cubic InPtPa [No. 216]; HSE06 hybrid DFT; calculated band-gap energy 0.59 eV
orthorhombic BeN₂H₄ [No. 72]; HSE06 hybrid DFT; calculated band-gap energy 4.73 eV
rhombohedral WTa₂Ba₄O₁₂ [No. 166]; r2SCAN meta-GGA; calculated band-gap energy 3.04 eV
Cd2PI [P-42c]; HSE06 hybrid DFT; calculated band-gap energy 1.88 eV
hexagonal manganese sulfide [No. 194]; HSE06 hybrid DFT; calculated band-gap energy 2.21 eV
rhombohedral GaSbO₃ [No. 160]; HSE06 hybrid DFT; calculated band-gap energy 4.27 eV
potassium sodalite (Al₃K₄Si₃O₁₂Cl); DD-r²SCANH; calculated band-gap energy 8.97 eV
rhombohedral NbCuO₃ [No. 161]; HSE06 hybrid DFT; calculated band-gap energy 1.71 eV [lab value: NbCuO3 (C2/m): optical gap 2.0 eV (at an unstated temperature)]
cubic indium(I) bromide [No. 225]; HSE06 hybrid DFT; calculated band-gap energy 1.64 eV [lab value: InBr (Cmcm): band gap 2.13 eV (an indirect exciton gap, at 2 K, by wavelength-modulated absorption, on a single crystal)]
SrMg2Sb2 [P-3m1]; HSE06 hybrid DFT; calculated band-gap energy 1.50 eV
beta-silver tetraiodomercurate; TASK; calculated band-gap energy 2.11 eV [lab value: Ag2HgI4 (I-4): band gap 2.45 eV (nanostructure, diffuse reflectance)]
monoclinic Cd₂O₂F₂ [No. 14]; HSE06 hybrid DFT; calculated band-gap energy 2.87 eV
monoclinic Ta₃ZrH₄ [No. 10]; r2SCAN meta-GGA; calculated band-gap energy 0.00 eV
cubic PtBiTe [No. 198]; r2SCAN meta-GGA; calculated band-gap energy 0.00 eV [lab value: PtBiTe (pyrite type): band gap 0 eV (a metal, no gap)]
cubic perovskite SrLiF₃; DD-r²SCANH with spin-orbit coupling; calculated band-gap energy 12.72 eV
Cs2KAsF6 [Fm-3m]; r²SCAN+rVV10; calculated band-gap energy 5.02 eV
monoclinic Nb₂O₄BrF [No. 8]; HSE06 hybrid DFT; calculated band-gap energy 2.79 eV
tetragonal LiGeBO₄ [No. 82]; HSE06 hybrid DFT; calculated band-gap energy 6.83 eV
monoclinic calcium titanium silicate [No. 15]; DD-r²SCANH; calculated band-gap energy 5.70 eV
monoclinic antimony trisulfide [No. 11]; r²SCAN+rVV10; calculated band-gap energy 1.39 eV [lab value: Sb2S3 (orthorhombic stibnite, Pnma): band gap 1.7 eV (single crystal, optical absorption)]
rhombohedral lutetium borate [No. 146]; HSE06 hybrid DFT; calculated band-gap energy 5.95 eV
trigonal ZrNiSe₂ [No. 156]; HSE06 hybrid DFT; calculated band-gap energy 0.45 eV
triclinic GeHPO₃·H₂O [No. 1]; r2SCAN meta-GGA; calculated band-gap energy 4.72 eV
orthorhombic RhRuYB₂ [No. 43]; DFT (PBE); calculated band-gap energy 0.00 eV
tetragonal Tl₄PtRbSe₂ [No. 123]; r²SCAN+rVV10; calculated band-gap energy 0.00 eV
orthorhombic SnLiTeI [No. 25]; r²SCAN+rVV10; calculated band-gap energy 0.46 eV
KNaNiF6 [F-43m]; r²SCAN+U; calculated band-gap energy 2.87 eV
monoclinic NF₈Br [No. 8]; HSE06 hybrid DFT; calculated band-gap energy 5.68 eV
orthorhombic titanium orthosilicate [No. 65]; HSE06 hybrid DFT; calculated band-gap energy 2.67 eV
CsHgScI6 [F-43m]; r²SCAN+rVV10; calculated band-gap energy 0.40 eV
KInO2 [R-3m]; HSE06 hybrid DFT; calculated band-gap energy 3.80 eV
tetragonal SnInCuSe₄ [No. 82]; HSE06 hybrid DFT; calculated band-gap energy 1.27 eV [lab value: SnInCuSe4 (tetragonal): band gap 0.71 eV]